Computed values

CaLa2Pt2 [P4/mbm, tetragonal]
functional: r2SCAN
formation energy from the elements: -1.0 eV atom⁻¹

Sr7Ca3 [C2/m]
functional: r2SCAN
formation energy from the elements: 0.0 eV atom⁻¹

MgZnGe2P4 [I-4, tetragonal]
functional: PET-OMat-S (machine-learned potential)
formation energy from the elements: -0.3 eV atom⁻¹

B6Sb [R-3m, rhombohedral]
functional: PBEsol
formation energy from the elements: 0.0 eV atom⁻¹

Sc4O5 [I4/m, tetragonal]
functional: BEEF-vdW
remark: doubtful: it includes the strain energy of another functional's geometry
formation energy from the elements: -3.3 eV atom⁻¹

Pt3SO3 [R-3c]
functional: r2SCAN
formation energy from the elements: -0.4 eV atom⁻¹

MnP-type MoAs [Pnma]
functional: HSE06
formation energy from the elements: -0.3 eV atom⁻¹

Sc4MoAl3 [I4/mmm, tetragonal]
functional: WC
remark: doubtful: it includes the strain energy of another functional's geometry
formation energy from the elements: -0.4 eV atom⁻¹

Nb4VGa3 [I4/mcm, tetragonal]
functional: BEEF-vdW
remark: doubtful: it includes the strain energy of another functional's geometry
formation energy from the elements: -0.3 eV atom⁻¹

SrBiO2Br [P2_1/m, monoclinic]
functional: r2SCAN
formation energy from the elements: -2.2 eV atom⁻¹

Mg2AgInSe4 [Cm, monoclinic]
functional: OFR2
remark: doubtful: it includes the strain energy of another functional's geometry
formation energy from the elements: -0.9 eV atom⁻¹

monoclinic Y2O3 [C2/m, monoclinic]
functional: r2SCAN
formation energy from the elements: -3.9 eV atom⁻¹
measured: Y2O3 (Ia-3): formation enthalpy = -1900 kJ/mol, or -3.9 eV/atom (298 K)

Rh4PtGa5 [P4/mmm, tetragonal]
functional: r2SCAN
formation energy from the elements: -0.7 eV atom⁻¹

Mg2TeS [Cm]
functional: HSE06
formation energy from the elements: -1.2 eV atom⁻¹

PbCdI4 [C2/m, monoclinic]
functional: r2SCAN+D3(BJ)
formation energy from the elements: -1.0 eV atom⁻¹

Zr3TiCo2Ni2Ge4 [Pm, monoclinic]
functional: r2SCAN
formation energy from the elements: -0.7 eV atom⁻¹

ScSb [P6_3/mmc, hexagonal]
functional: WC
remark: doubtful: it includes the strain energy of another functional's geometry
formation energy from the elements: -1.0 eV atom⁻¹
measured: ScSb (Fm-3m): formation enthalpy = -224 kJ/mol (298 K, direct synthesis calorimetry)

ScAu8Ag2 [C2/m, monoclinic]
functional: r2SCAN+D3(BJ)
formation energy from the elements: -0.3 eV atom⁻¹

Sc3Rh4Cu [R-3m, rhombohedral]
functional: SOGGA
remark: doubtful: it includes the strain energy of another functional's geometry
formation energy from the elements: -0.7 eV atom⁻¹

CuPd4O8 [R3m, rhombohedral]
functional: r2SCAN
formation energy from the elements: -0.4 eV atom⁻¹

CsRbPdSe2 [C2/m, monoclinic]
functional: SevenNet-l3i5+D3(BJ) (machine-learned potential)
formation energy from the elements: -0.9 eV atom⁻¹

NaLiY2F8 [Cmcm, orthorhombic]
functional: PBEsol
formation energy from the elements: -3.7 eV atom⁻¹

CaNi2Ga2 [I4/mmm, tetragonal]
functional: HSE06
remark: doubtful: it includes the strain energy of another functional's geometry
formation energy from the elements: -0.4 eV atom⁻¹

Fe4Pt5Ni [P4/mmm, tetragonal]
functional: PET-OMat-S (machine-learned potential)
formation energy from the elements: -0.2 eV atom⁻¹